compound; space group; system; method; volume per atom [Å³ per atom]; expt.
barium hafnium tantalum oxide Ba2HfTaO6; P4/mmm, tetragonal; -2% biaxial strain in the (110) plane; MACE-MPA-0 (machine-learned potential); 14; -
Li2HgSiSe3Te; P1, triclinic; P1 order with 50% unlike pairs; MACE-MPA-0 (machine-learned potential); 27; -
full-Heusler ScCo2Sn; -; -; GGA-PBEsol; 14; volume 14.81 Å³/atom (diffraction)
HI; Pnma; -; PBEsol+D3(BJ); 23; HI (C2/c): volume 28.91 Å³/atom (diffraction)